Calculated properties

Within DFT (PBEsol), LuGaO3 (space group C2/m, monoclinic) is found to have a unit-cell parameter a of 13.12 Å, a b-axis lattice constant of 3.288 Å and a c lattice constant of 6.082 Å. the rhombohedral perovskite lanthanum aluminate(11-20) surface (5.4 Å slab) was studied in DFT (PBEsol), where its conduction band minimum below the vacuum level equals 2.2 eV. Ga2SbBi (space group I-42d, tetragonal) was studied in PET-OMat-S+D3(BJ) (machine-learned potential), where its ΔH_f equals 0.0 eV atom⁻¹. Within SCAN, the (100) surface of β-Li2SO4 (space group P21/c) (8.1 Å film) is found to have a conduction band minimum below the vacuum level of 0.9 eV. Within DFT (PBEsol), the (110) surface of CrZrN2 (space group P4/mmm) (4.4 Å film) is found to have an avg. NN distance r_NN of 2.041 Å, a distance between the top and bottom atomic planes of the slab of 2.350 Å and a shortest interatomic distance d_min of 2.002 Å. Experiment gives NiAl (CsCl structure (B2), Pm-3m) a work function of 4.81 eV ((110) face, photoemission low-energy cutoff). Within DFT (PBE), the nickel monoaluminide(11-20) surface (space group R-3m, rhombohedral) (5.5 Å slab) is found to have a vacuum work function of 4.3 eV. Within EAM (force field), FeCu4Al5 (space group C2/m, monoclinic) (remark: doubtful: it relaxed to a cell whose proportions differ from the given one's by over 8%; without LO-TO splitting) is found to have a highest optical phonon frequency at Γ of 307 cm-1. the TiGeO4(100) surface (space group Imm2, orthorhombic) (3.7 Å slab) was studied in DFT (PBEsol), where its valence band maximum below the vacuum level equals 8.1 eV. Within DFT (LDA), the W2Mo(010) surface (space group Fmmm, orthorhombic) (6.7 Å slab) (remark: doubtful: it includes the strain energy of another functional's geometry) is found to have a γ_surf of 3.7 J m-2. Within MACE-MPA-0 (machine-learned potential), CuAgTi3TeP6O24 (space group R3) is found to have an elastic stiffness c44 of 26.14 GPa, an ω_max(Γ) of the simulation cell of 1170 cm-1, a ν (Hill average) of 0.332, a longitudinal sound velocity v_l (polycrystalline) of 6.089 km/s, an isotropic aggregate V_S of 3.057 km/s and a Debye temperature derived from elastic moduli of 428.0 K. LiTlGe (space group P63mc, hexagonal) was studied in WC, where its near-Fermi-level density of states (DOS, window half-width ≈ 0.4 eV) equals 0.200 states/eV per atom. Within DFT (PBEsol), Ag3Cr3SeS2Te3 (space group Cm, monoclinic) is found to have a V/N of 22 Å3/atom.